We ran r²SCAN+D3(BJ) on ZrSe3 (space group P21/m, #11) (+2.25% shear, axes [010] and [100]) and found that its total energy per atom referenced to zero strain is 1.007 meV/atom and its shearing stress (τ) is 0.602 GPa.
When HfZr2CrN4 (space group C2, #5) is calculated with MACE-MPA-0 (machine-learned potential) (remark: without LO-TO splitting), the top zone-centre optical mode is 542 cm^-1.
When YScTi2V2Ir4 (space group C222, #21) is calculated with MVS, the density of states N(E) averaged over approximately EF ± 0.2 eV is 0.712 states/eV per atom.
We ran r2SCAN meta-GGA on W2CoNiSi2 (space group R-3m, #166) (cell parameters taken from Ta2CoNiSi2) and found that its calculated bandgap energy is 0.00 eV.
When Hf2Cu2GaSiAs2 (space group P-4m2) is calculated with DFT (PBEsol), the cell volume per atom is 15.6 Å³ per atom.
We ran DFT (PBEsol) on ZrPd3Ge2Si2 (space group Pm, #6) and found that its cell volume per atom is 15.8 Å³ per atom.
We ran DFT-LDA on C4H4I2ZnN2 (space group C2/c, #15) (remark: doubtful: it includes the strain energy of another functional's geometry) and found that its heat of formation is -0.26 eV per atom.
Experimentally, unstrained SiC (4H polytype, P63mc) has a band gap of 3.26 eV. We ran B1WC on SiC (space group P3m1, #156) (-1% uniaxial deformation along [1-100]) and found that its calculated bandgap energy is 2.57 eV.
When Ti2BiAs (space group R-3m, #166) is calculated with HSE06 hybrid DFT, the density of states N(E) averaged over approximately EF ± 0.2 eV is 0.456 states/eV per atom, the average electron speed at the Fermi level is 3.690 10⁵ m/s, the polycrystalline shear modulus in the Voigt-Reuss-Hill approximation is 53.71 GPa, the aggregate Young's modulus Y (VRH) is 137.6 GPa, the elastic stiffness c11 is 164.6 GPa and the elastic stiffness c12 is 69.83 GPa.
When MgAgAlSe3 (space group Cc, #9) is calculated with SevenNet-l3i5+D3(BJ) (machine-learned potential), the aggregate shear-wave velocity VS is 1.782 km s⁻¹ and the θD from elastic constants is 205.2 K.
When TlTeS (space group P21/c, #14) is calculated with revTPSS, the density of states N(E) averaged over approximately EF ± 0.4 eV is 0.272 states/eV per atom.
We ran PBEsol+DMFT on TiNbCo4 (space group P4122, #91) and found that its calculated bandgap energy is 0.00 eV.